Computed values

According to r2SCAN, SiTeY2 [P4/mmm] has a formation energy of -1.2 eV per atom. As measured, CuAlS2 (I-42d) has a volume of 18.57 Å³/atom (diffraction). At the MACE-MPA-0+D3(BJ) (machine-learned potential) level, copper aluminium disulphide [P63/mmc] shows a volume of 18 Å³ per atom. According to RPA@r2SCAN, GaInTi4 [C2/m] (remark: doubtful: it includes the strain energy of another functional's geometry) has a formation energy of -0.3 eV per atom. At the PBEsol level, CrH2Ti2 [I4/mmm] shows a lowest optical phonon at the zone centre (negative if imaginary) of 193.3 cm⁻¹.